Simulation summary

| formula | space group | system | measured | functional | result |
|---|---|---|---|---|---|
| hexagonal vanadium tin hydride (VSnH) | P-6m2 | - | - | PBEsol | lattice parameter along the a axis 3.241 Å; c-axis lattice parameter 4.070 Å; mass density 7.655 g/cc; mean NN distance 2.169 Å; shortest nearest-neighbor distance 1.871 Å |
| hexagonal tungsten molybdenum sulfide (WMoS4) | P-6m2 | P substituting for S (next to 3 W), 1 in every 16 substituted | - | PBE+D3(BJ) | lattice parameter along the a axis 3.162 Å; c-axis lattice parameter 11.90 Å; average distance from the dopant site to its 3 nearest neighbors 2.417 Å; per-atom volume change ΔV/V0 -0.945 % |
| HfTaC2 | P4/mmm | - | - | r2SCAN | lattice parameter along the a axis 3.215 Å; c-axis lattice parameter 4.534 Å |
| karelianite (V2O3) | - | Hf substituting for vanadium, with 12.5% hafnium | - | PBEsol | lattice parameter along the a axis 4.908 Å; c-axis lattice parameter 14.20 Å; average distance from the dopant site to its 6 nearest neighbors 2.077 Å; per-atom volume change ΔV/V0 5.071 % |
| sphalerite (ZnS) | - | - | a = 5.41 Å (cubic, 300 K), density 4.1 g/cm³ (β (cubic), theoretical density) | PBEsol | lattice parameter along the a axis 5.358 Å; mass density 4.208 g/cc; mean NN distance 2.320 Å; mean nearest-neighbour (NN) distance of sulfur for a coordination number of 4 2.320 Å |
| CsCl-type CsI | - | - | a = 4.57 Å (CsCl type, 298 K), density 4.51 g/cm³ (CsCl type) | PBEsol | lattice parameter along the a axis 4.512 Å; mass density 4.697 g/cc; mean NN distance 3.907 Å; shortest nearest-neighbor distance 3.907 Å |
| hexagonal intermetallic CuTiSn | P6_3mc | - | a = 4.397, c = 6.017 Å (powder) | PBE | lattice parameter along the a axis 4.420 Å; c-axis lattice parameter 6.073 Å; mass density 7.439 g/cc; mean NN distance 2.663 Å; shortest nearest-neighbor distance 2.565 Å |
| MoSeTe | - | atomically thin sheet | - | PBEsol | lattice parameter along the a axis 3.380 Å; mean NN distance 2.585 Å; distance between the outermost atomic planes 3.469 Å; mean nearest-neighbour (NN) distance of selenium for a coordination number of 3 2.529 Å |
| rock-salt NbC | Fm-3m | - | a = 4.47 Å (face centered cubic), density 7.78 g/cm³ (theoretical density) | PBEsol | lattice parameter along the a axis 4.450 Å; mass density 7.909 g/cc; mean NN distance 2.225 Å; mean nearest-neighbour (NN) distance of niobium for a coordination number of 6 2.225 Å |
| triclinic In5GaP2As4 | P1 | Al substituting for In (site 1 of 5), 1 in every 10 substituted | - | PBE | lattice parameter along the a axis 4.226 Å; b lattice parameter 7.372 Å; c-axis lattice parameter 11.23 Å; average distance from the dopant site to its 4 nearest neighbors 2.469 Å; per-atom volume change ΔV/V0 -2.038 % |
| trigonal yttrium cerium hydride (Y2CeH9) | P-3m1 | - | - | PBEsol | lattice parameter along the a axis 3.648 Å; c-axis lattice parameter 9.055 Å |
| PdSeO4 | C2/c | Ag substituting for Pd, 25% Ag | - | PBEsol | lattice parameter along the a axis 8.029 Å; b lattice parameter 6.081 Å; c-axis lattice parameter 7.794 Å; average distance from the dopant site to its 4 nearest neighbors 2.144 Å; per-atom volume change ΔV/V0 -0.670 % |
| BiSb3Se2Te4 | Cm | I substituting for Te (site 1 of 4), 1 in 12 | - | PBE+D3(BJ) | lattice parameter along the a axis 7.465 Å; b lattice parameter 4.241 Å; c-axis lattice parameter 19.37 Å; average distance from the dopant site to its 3 nearest neighbors 3.194 Å; per-atom volume change ΔV/V0 0.926 % |
| Na2TaNbO6 | R-3 | - | - | PBE | lattice parameter along the a axis 5.541 Å; c-axis lattice parameter 13.71 Å; mass density 5.681 g/cc; mean NN distance 2.080 Å; shortest nearest-neighbor distance 1.990 Å |
| cubic intermetallic ZrCo2 | Fd-3m | Sc substituting for Zr, 1 in every 8 substituted | - | LDA | lattice parameter along the a axis 6.732 Å; average distance from the dopant site to its 16 nearest neighbors 2.816 Å; per-atom volume change ΔV/V0 -0.387 % |
| orthorhombic tantalum niobium nitride (TaNb5N6) | Pmm2 | Hf substituting for Nb (site 3 of 3), with 10% hafnium | - | PBE | lattice parameter along the a axis 2.964 Å; b lattice parameter 8.649 Å; c-axis lattice parameter 5.136 Å; average distance from the dopant site to its 6 nearest neighbors 2.269 Å; per-atom volume change ΔV/V0 0.821 % |
| tetragonal intermetallic Fe3Co2Al | P4/mmm | - | - | PBEsol | lattice parameter along the a axis 2.782 Å; c-axis lattice parameter 8.662 Å; mass density 7.738 g/cc; mean NN distance 2.426 Å; shortest nearest-neighbor distance 2.411 Å |
| Sn2CSi | P-4m2 | - | - | r2SCAN | lattice parameter along the a axis 3.904 Å; c-axis lattice parameter 5.599 Å |
| tetragonal zinc chloride (ZnCl2) | P4_2/nmc | - | a = 3.7, c = 10.67 Å (X-ray diffraction), density 3.09 g/cm³ (β, calculated from lattice parameters) | PBE+D3(BJ) | lattice parameter along the a axis 3.672 Å; c-axis lattice parameter 10.61 Å; mass density 3.163 g/cc; mean NN distance 2.287 Å; mean layer spacing 5.306 Å |
| tetragonal rutile VO2 | - | Sb substituting for vanadium, 1 in every 8 substituted | - | PBEsol | lattice parameter along the a axis 4.556 Å; c-axis lattice parameter 2.880 Å; average distance from the dopant site to its 6 nearest neighbors 1.994 Å; per-atom volume change ΔV/V0 3.517 % |
| tetragonal titanium rhenium boride (Ti2ReB2) | P4/mbm | Cr substituting for Re, 1 in every 6 substituted | - | PBEsol | lattice parameter along the a axis 5.886 Å; c-axis lattice parameter 3.132 Å; average distance from the dopant site to its 12 nearest neighbors 2.559 Å; per-atom volume change ΔV/V0 -0.739 % |
| trigonal Nb2SSe3 | P3m1 | P substituting for S, 1 in every 4 substituted | - | PBE+D3(BJ) | lattice parameter along the a axis 3.422 Å; c-axis lattice parameter 12.30 Å; average distance from the dopant site to its 3 nearest neighbors 2.441 Å; per-atom volume change ΔV/V0 0.753 % |
| orthorhombic tantalum niobium carbide (TaNb2C3) | Immm | - | - | PBE | lattice parameter along the a axis 3.166 Å; b lattice parameter 4.476 Å; c-axis lattice parameter 9.500 Å; mass density 9.938 g/cc; mean NN distance 2.232 Å; shortest nearest-neighbor distance 2.226 Å |
| ZnGeO3 ilmenite | - | Ag substituting for Zn, 1 in every 8 substituted | - | PBE | lattice parameter along the a axis 5.064 Å; c-axis lattice parameter 14.24 Å; average distance from the dopant site to its 3 nearest neighbors 2.182 Å; per-atom volume change ΔV/V0 1.915 % |